In the lab, unstrained Na2FeC5N6H4O3 (Pnnm) shows a volume of 13.47 Å³/atom (100 K, diffraction).
Q: What does PBEsol give for Na2FeC5N6H4O3 (Pnnm) (biaxially strained by -1% in the (001) plane)?
A: The volume is 13.4 Å³ per atom.

Experimentally, unstrained CoPt3 (Pm-3m) has a volume of 14.06 Å³/atom (diffraction).
Q: What does PET-OMat-S (machine-learned potential) give for L12 CoPt3 (under uniaxial strain of +0.5% in the [001] direction)?
A: The volume is 14.6 Å³ per atom.